Computed values

compound & space group & case & method & remark & ω_max(Γ) [1/cm] & lab value \\
\hline
NbLa2KO6 & C2/m, no. 12 & under biaxial strain of -1% in the (001) plane & PET-MAD-S 1.6 (machine-learned potential) & without LO-TO splitting & 760 & - \\
AlHf5N4 & I4/m, no. 87 & external pressure of 6 GPa & PBEsol & without LO-TO splitting & 576 & - \\
CsCl-type CsI & - & external pressure of 2 GPa & PET-OMAD-S (machine-learned potential) & without LO-TO splitting & 77 & CsI (Pm-3m) at ambient pressure: highest zone-centre phonon = 63.7 cm⁻¹ (give or take 1.7) \\
In4N3P & Pm, no. 6 & - & PBEsol & without LO-TO splitting & 534 & - \\
BiLuO4 & C2/c, no. 15 & at the lattice parameters of ScBiO4 & SevenNet-l3i5 (machine-learned potential) & without LO-TO splitting & 622 & - \\
Al3AsSb2 & Imm2, no. 44 & external pressure of 3 GPa & r²SCAN & without LO-TO splitting & 367 & - \\
SrPdAl3 & I4mm & +3.38% shear strain between [001] and [110] & PBEsol & without LO-TO splitting & 313 & - \\
SiSn & P-6m2, no. 187 & external pressure of 1 GPa & PBEsol & without LO-TO splitting & 445 & - \\
PtSn2Zr2S10 & P-3m1, no. 164 & external pressure of 0.5 GPa & r2SCAN+D3(BJ) & without LO-TO splitting & 370 & - \\
AuPdCuZr & Pmmm, no. 47 & - & MACE-MPA-0 (machine-learned potential) & doubtful: it relaxed to a cell whose proportions differ from the given one's by over 8%; without LO-TO splitting & 163 & - \\
Sn2ZnTb & P4/nmm, no. 129 & - & PBEsol & without LO-TO splitting & 171 & - \\
NiLiMg2 & P4/mmm, no. 123 & - & PBEsol & without LO-TO splitting & 416 & - \\
NaH2N & Pmmn, no. 59 & - & r2SCAN+D4 & without LO-TO splitting & 3445 & NaH2N (Fddd): highest zone-centre phonon = 3261 cm⁻¹ (powder, 295 K, Raman spectroscopy) \\
Rb2InScS4 & P-3m1 & - & PET-MAD-S 1.6 (machine-learned potential) & without LO-TO splitting & 351 & - \\
Zr2N2O & I4/mmm, no. 139 & - & SevenNet-l3i5 (machine-learned potential) & without LO-TO splitting & 727 & - \\
WZrGeS6 & P3m1, no. 156 & - & r2SCAN+rVV10 & without LO-TO splitting & 400 & - \\
MoNb & Cmmm, no. 65 & - & PBEsol & without LO-TO splitting & 253 & - \\
Cu4Ti3Zr & P4mm, no. 99 & - & PBEsol & without LO-TO splitting & 287 & - \\
Hf2Lu2O7 & C2/m, no. 12 & - & r²SCAN & without LO-TO splitting & 880 & - \\
L12 Ir3Nb & - & +1% [110] uniaxial strain & PBEsol & without LO-TO splitting & 173 & - \\
PtNb4 & R-3m, no. 166 & - & r²SCAN & without LO-TO splitting & 229 & - \\
NiRh3 & P-6m2, no. 187 & - & PBEsol & not the ground state; doubtful; without LO-TO splitting & 272 & - \\
PtVHfS6 & P3m1, no. 156 & - & rVV10 & without LO-TO splitting & 332 & - \\
Ti5S2Se6Te2 & P3m1, no. 156 & - & rVV10 & without LO-TO splitting & 339 & - \\
RhMgNaH6 & F-43m, no. 216 & - & AM05 & without LO-TO splitting & 1972 & - \\
SrMoAsO6 & P312 & - & PET-OMat-S (machine-learned potential) & without LO-TO splitting & 703 & - \\
Au2Hf & I4/mmm, no. 139 & at the lattice parameters of TiAu2 & HSE06 & without LO-TO splitting & 173 & - \\
Hf2SiN & Immm & - & HSE06 & without LO-TO splitting & 669 & - \\
MoSSe & P2_1/m, no. 11 & - & r2SCAN+rVV10 & without LO-TO splitting & 453 & MoSSe (Janus 2H-type monolayer, P3m1): highest zone-centre phonon = 444 cm⁻¹ (monolayer, 10 K, Raman) \\
CS2 & R-3c, no. 167 & - & HSE06+D3(BJ) & without LO-TO splitting & 1595 & CS2 (Cmce): highest zone-centre phonon = 1530 cm⁻¹ (ATR infrared) \\
Ni2AuSn2 & P3m1 & - & LDA & without LO-TO splitting & 243 & - \\
CoNi2Ge3 & P4/mmm & - & r²SCAN & without LO-TO splitting & 218 & - \\